First-principles data

Formula  Symmetry  System  Functional  Remark  Result  experiment
tetragonal copper niobium sulfide  I-42m, tetragonal  -  r2SCAN  -  formation energy -0.67 eV per atom  -
cubic CoAuMnGe  F-43m, cubic  -  r2SCAN  -  density of states within about 0.2 eV of the Fermi level 0.355 states/eV per atom; mean Fermi velocity 5.296 10⁵ m/s; spin polarisation near the Fermi level -40.87 %; largest spin moment on one atom 4.085 μB  -
trigonal Bi3CuAuCo  P-3m1, trigonal  at 1.5 GPa  mTASK  -  density of states within about 0.4 eV of the Fermi level 0.524 states/eV per atom  -
NiFe8Pt3  P2/m  -  HISS  -  volume 13.8 Å³ per atom  -
CaSe  R-3m  -  rev-vdW-DF2  -  hole mass (harmonic mean over directions) 1.002 m_e  -
cubic calcium dihydride  Fm-3m, cubic  -  r2SCAN  -  onset of strong absorption (10 per μm) 3.871 eV; reflectance at 589 nm 11.29 %; refractive index at 589 nm 2.012; extinction coefficient at 589 nm 0.000; refractive index at 193 nm 1.590; extinction coefficient at 193 nm 0.695  -
trigonal ZrHfGeO6  P3m1, trigonal  -  PBEsol  -  mean electron effective mass 1.05 electron masses  -
SnPtS4  Pma2  -  PET-OMat-S (machine-learned potential)  -  bulk modulus 43 GPa  -
A15 Mo3Ge  Pm-3n, cubic  -  PBEsol+DMFT  -  calculated band gap 0.00 eV  band gap 0 eV (a metal, no gap)
Sc2OsNi  P4/mmm  -  PET-OMat-S (machine-learned potential)  -  shear modulus (Hill average) 55.64 GPa; Young's modulus (Hill average) 145.3 GPa; elastic constant C11 221.4 GPa; elastic constant C12 77.72 GPa; elastic constant C13 83.56 GPa; elastic constant C33 191.6 GPa  -
orthorhombic Mn2LuB6  Immm, orthorhombic  -  SevenNet-l3i5 (machine-learned potential)  without LO-TO splitting  highest zone-center phonon frequency 962 cm⁻¹  -
rhombohedral IrLiSi2O6  R3, rhombohedral  -  PBEsol  -  mean electron effective mass 0.67 electron masses  -
Hf2Zr3N4  P-3m1  +3% biaxial strain in the (0001) plane  r2SCAN  -  lattice constant a 3.317 Å; lattice constant c 12.92 Å; density 9.263 g/cm³; mean distance to the nearest neighbour 2.295 Å; shortest distance from Hf to its first shell of neighbours 2.260 Å; longest distance from Hf to its first shell of neighbours 2.294 Å  -
KSnP  P63mc  -  PBEsol  -  formation energy -0.37 eV per atom  -
tetragonal Pb3Ru4Mn  I4/mmm, tetragonal  -  MACE-MPA-0 (machine-learned potential)  -  bulk modulus 162 GPa  -
trigonal Mo2V2SeTe7  P3m1, trigonal  -  r2SCAN+rVV10  -  net magnetic moment 0.16 μB per atom  -